Computed values

According to HSE06, Ca2MgO3 [Immm, no. 71] has a computed energy band gap of 5.85 eV.
According to r2SCAN, Ta3B4 [Immm, no. 71] (+4.5% shear, axes [100] and [001]) has a mean NN distance of 2.049 Å, a shortest B–neighbor distance in the first coordination shell of 1.797 Å and a longest B bond length in the first coordination shell of 1.894 Å.
According to r²SCAN+D3(BJ), chlorothiazide (C7H6ClN3O4S2) [P1, no. 1] (+0.5% isotropic strain within the (001) plane) has a computed E_g^dir of 3.737 eV.
At the MACE-MPA-0 (machine-learned potential) level, Sc4CoPt3 [Pmm2, no. 25] (remark: doubtful: it relaxed to a cell whose proportions differ from the given one's by over 8%; without LO-TO splitting) shows a highest-frequency Γ mode without LO–TO splitting of 224 1/cm.
At the PET-OMAD-S (machine-learned potential) level, SrPt2SbGe [P4/nmm, no. 129] (remark: without LO-TO splitting) shows a highest-frequency Γ mode without LO–TO splitting of 222 1/cm.
At the r²SCAN+D4 level, MgBiF6 [C2/m, no. 12] shows a density of electronic states g(E) within roughly 0.2 eV on either side of the Fermi level of 0.529 states/eV per atom.
At the evGW@r²SCAN level, KAlSe2 [I-42d, no. 122] shows a computed energy band gap of 4.94 eV.
According to PET-OMat-S (machine-learned potential), PrNiGe [P63/mmc, no. 194] (remark: doubtful: it relaxed to a cell whose proportions differ from the given one's by over 8%) has a B_0 of 86 GPa.
At the r2SCAN level, Sr2UPbO6 [Fm-3m, no. 225] shows a formation energy of -2.68 eV/atom.
According to r2SCAN, La2YAlO6 [I4/m, no. 87] (remark: doubtful) has a directional harmonic mean hole mass ⟨1/m_h*⟩⁻¹ of 2.077 m_e.
At the r²SCAN+D3(BJ) level, ordered Sb2S0.5Se1.5Te [R3m, no. 160] (-3% isotropic strain within the (0001) plane) shows an electron effective mass m* of 0.25 m_e.
At the r2SCAN level, KPuCO5 [P63/mmc, no. 194] shows a cell volume per atom of 14.0 Å³/atom. Measurements on it find a volume of 13.78 Å³/atom (diffraction).
According to BLYP, TiMnIrSn [F-43m, no. 216] has a min. optical phonon freq. at Γ (imag. as negative) of 166.6 1/cm.
At the HSE06 level, La2Bi2In2O [I4/mmm, no. 139] shows a formation energy of -0.70 eV/atom.
At the PBEsol level, Ir2CoNiAl4 [P4mm, no. 99] shows a B_0 of 212 GPa.
At the HSE06 level, CaPdO3 [P63mc, no. 186] shows a computed energy band gap of 3.40 eV.